{"formula": "ScGe2SbS5", "sg": "P3m1", "case": "ultrathin sheet, 1L", "xc": "DFT (r2SCAN)", "theoretical minimum direct band gap [eV]": 0.973}
{"formula": "4H-SnS2", "sg": "P63mc", "case": "sheet, 1 layer", "xc": "HSE06@PBE", "theoretical minimum direct band gap [eV]": 2.665, "expt.": "bulk SnS2 (CdI2 type, P-3m1): smallest direct gap = 2.88 eV (single crystal, forbidden direct transitions, optical absorption)"}
{"formula": "hexagonal WO3", "sg": "P6/mmm", "case": "(11-20) surface, 12.3 Å film", "xc": "DFT-PBE", "theoretical minimum direct band gap [eV]": 1.133, "expt.": "bulk WO3 (P21/c): smallest direct gap = 3.5 eV (direct optical gap, photoelectrochemical)"}
{"formula": "InGa3P2As2", "sg": "Cm", "case": "(010) face, 4.0-Å-thick slab", "xc": "HSE06@PBE", "theoretical minimum direct band gap [eV]": 2.590}
{"formula": "InGaN2", "case": "(11-20) thin film, ~8 Å thick, indexed on the ordered crystal's axes, outermost In replaced by Al", "xc": "DFT-PBE", "theoretical minimum direct band gap [eV]": 1.033}
{"formula": "AlTaO4", "sg": "C2/m", "case": "(001) face, 12.3-Å-thick slab", "xc": "DFT (LDA)", "theoretical minimum direct band gap [eV]": 3.728}
{"formula": "CsKPtCl3Br3", "sg": "R3m", "case": "(11-20) face, 7.5-Å-thick slab", "xc": "DFT-PBE", "theoretical minimum direct band gap [eV]": 1.904}
{"formula": "diamond cubic Si", "sg": "Fd-3m", "case": "(111) surface, 15.7 Å film, hydrogen-capped", "xc": "DFT (LDA)", "theoretical minimum direct band gap [eV]": 1.699, "expt.": "bulk Si (Fd-3m): smallest direct gap = 3.4 eV (300 K)"}
{"formula": "MgO", "xc": "hybrid DFT (HSE06)", "theoretical minimum direct band gap [eV]": 6.172, "expt.": "band gap = 7.5 eV (cubic)"}
{"formula": "chalcopyrite MgSnP2", "case": "(110) face, 8.4-Å-thick slab", "xc": "HSE06@PBE", "theoretical minimum direct band gap [eV]": 1.985}
{"formula": "alpha-Al2O3", "case": "(0001) face, 6.6-Å-thick slab", "xc": "DFT-PBE", "theoretical minimum direct band gap [eV]": 4.877, "expt.": "bulk Al2O3 (R-3c): band gap = 9.6 eV (XPS valence edge plus core-level electron energy loss onset)"}
{"formula": "CdI2-type HfSe2", "case": "ultrathin sheet, 4L", "xc": "rev-vdW-DF2", "theoretical minimum direct band gap [eV]": 1.415, "expt.": "bulk HfSe2 (1T, P-3m1): smallest direct gap = 2.02 eV (reflectivity)"}